Calculated properties

## tetragonal PrHgSn₂ (space group P4/mmm), point defect Hᵢ
r2SCAN+rVV10 results
remark: 4f moments left out
binding energy E_b of one inserted H atom: -0.59 eV
ΔV on adding one H atom: 5.2 Å3
difference in total cell magnetic moment (with minus without one interstitial H atom): 0.00 Bohr magnetons

## monoclinic CuCd₂GaS₄ (space group Cm), (001) surface
r2SCAN results
γ_surf: 0.39 J m⁻²

## Cd2In2O5 (space group R3m)
r2SCAN results
mass density: 6.72 g/cm^3
ΔE vs. competing phases: 103 meV per atom
atomisation energy per atom: 3.83 eV/atom

## trigonal CaFe₂O₆ (space group P3̄1m)
r2SCAN results
modulus of elasticity in shear: 58 GPa
Young's modulus: 150 GPa

## cubic YSc₃O₆ (space group Ia3̄)
SCAN results
ΔH_f: -3.87 eV/atom

## rhombohedral Ag₁₂HgS₆ (space group R3̄)
HSE06 results
calculated energy band gap: 1.61 eV

## rhombohedral La₄Sb₃S (space group R3̄m)
r2SCAN results
atomic volume: 32.7 Å³ per atom

## orthorhombic BaAl₂Te₄ (space group Cccm)
HSE06+D3 results
calculated direct band gap: 2.36 eV
mass density: 5.04 g/cm^3

## hexagonal ScCd₃ (space group P6₃/mmc)
r2SCAN results
mass density: 7.52 g/cm^3
ΔE vs. competing phases: -26 meV per atom
atomisation energy per atom: 2.05 eV/atom
total density of states (TDOS) at E_F: 0.56 per eV per atom

## B1 zinc oxide, point defect Hᵢ
the study of a defect in HSE06 (with r2SCAN's lattice and size correction) results
HSE06 ΔE_form(H_i, q = +1) at the top of the valence band with the chemical potential taken from H₂ gas: -0.47 eV

## dolomite-type SrSn(BO₃)₂ (space group R3̄), (101̄4) surface, slab: large
the study of adsorption in HSE06 (starting from r2SCAN's structures) results
ΔE_ads(NH₃) at the HSE06 level: -1.23 eV

## trirutile cobalt tantalate
HSE06 results
calculated direct band gap: 4.00 eV
mass density: 8.33 g/cm^3
ΔE vs. competing phases: -39 meV per atom
expt.: band gap 3.22 eV (trirutile, powder, UV-Vis diffuse reflectance)

## Cu2InAlS4 (space group I-4), (100) surface
r2SCAN results
γ_surf: 1.08 J m⁻²

## rhombohedral BaNi₄O₈ (space group R3̄m)
r2SCAN+U+rVV10 results
magnetic moment: 0.00 μB per atom

## orthorhombic scandium(III) telluride (Sc₂Te₃) (space group Fddd), (001) surface
the study of adsorption in HSE06 (starting from r2SCAN+rVV10's structures) results
HSE06 adsorption energy of O: 0.22 eV
HSE06 adsorption energy of S: -0.16 eV
HSE06 adsorption energy of O relative to that of S: 0.38 eV

## monoclinic Sr₂Pd₂Sb (space group C2/c), (201) surface
r2SCAN results
WF: 2.88 eV

## iridarsenite (iridium diarsenide), (100) surface
the study of adsorption in HSE06 (starting from r2SCAN's structures) results
HSE06 adsorption energy of H: -0.44 eV

## tetragonal ordered ZnTe₀.₈₇₅Se₀.₁₂₅ (space group P4̄2m)
HSE06 with spin-orbit coupling where it matters, averaged at 300 K, over all directions results
direction-averaged hole mass from HSE06: 0.48 mₑ

## orthorhombic ordered TiGe₀.₅Si₁.₅ (space group C222₁)
PBEsol results
atomic volume: 14.2 Å³ per atom

## trigonal Mg₂ZrRh₃ (space group P3̄m1)
r2SCAN results
magnetic moment: 0.00 μB per atom

## monoclinic In₃AsS₃ (space group Cm)
r2SCAN+rVV10 results
ΔH_f: -0.58 eV/atom

## tetragonal CuGa₂AsTe₂ (space group I4̄m2)
r2SCAN results
calculated energy band gap: 0.35 eV

## hexagonal SmCdGa (space group P6̄2m), (112̄1) surface
r2SCAN results
γ_surf: 1.13 J m⁻²

## monoclinic Tb₂Ir₂Sn (space group C2/c), (101) surface
r2SCAN results
WF: 3.73 eV